LiGaO2 [P4/mmm], -0.8% uniaxial strain along [001] by PW91 → computed band gap 1.71 eV [experiment: unstrained LiGaO2 (Pna21): band gap 5.2 eV]
eskolaite (chromia) by DFT-PBEsol → V/N 9.6 Å³ per atom [experiment: volume 9.64 Å³/atom (diffraction)]